Calculated properties

At the r2SCAN level, trigonal Hf6 N28 Na6 Ta15 (P-3, trigonal) shows an E<sub>form</sub> of -1.2 eV/atom.

According to r2SCAN (on a learned potential's structures, which DFT didn't relax again where its forces were small, with any size correction from that potential's own relaxations), YSc3O6 (Ia-3) has a migration energy E<sub>m</sub> of Cu_i along the easiest route of 0.75 eV.

According to RPBE, a cubic Ag1 O4 Pt3(100) slab (Pm-3n, cubic) has an O adsorption energy (RPBE) of 1.45 eV, a ΔE_OOH* (RPBE) of 3.92 eV and a ΔE_O* − ΔE_OOH* from RPBE of -2.47 eV.

At the HSE06 level, orthorhombic Hf1 La1 O6 Ta1 (Pmn2<sub>1</sub>, orthorhombic) (without spin polarization) shows a volume of 13 A^3/atom.

At the r2SCAN level, ZrNb5C6 (C2/m) shows a compression modulus of 298 GPa.

According to r2SCAN+U, tetragonal Ba4 Mo3 O10 (I4/mmm, tetragonal) has a compression modulus of 140 GPa.

According to HSE06, trigonal ordered Ga<sub>0.25</sub>Al<sub>0.75</sub>N (P3m1, trigonal) has a computed minimum vertical gap between the valence and conduction bands of 4.70 eV and a computed E<sub>gap</sub> with SO coupling of 4.69 eV. In the lab, Ga0.25Al0.75N (alloy, wurtzite, P63mc) shows a band gap of 5.25 eV (film, 300 K, deep-UV photoluminescence).

At the r2SCAN level, cubic Ru2 Si1 Zr1 (Fm-3m, cubic) shows an E<sub>form</sub> of -0.8 eV/atom.